Calculated properties

- gallium antimonate (GaSbO4) in P3121, no. 152: HSE06@PBE calculated smallest direct gap 3.916 eV
- SnGe5Si10 in P1, -1.2% uniaxial strain along [010]: PBE calculated smallest direct gap 0.475 eV
- ordered Ga1.5Al0.5BP3 in Cm, no. 8: PW91 calculated smallest direct gap 1.459 eV
- β-antimony trioxide: HSE03 calculated smallest direct gap 2.605 eV [observed: optical gap = 3.32 eV (taking the transition as direct, at an unstated temperature, by diffuse reflectance, on a powder)]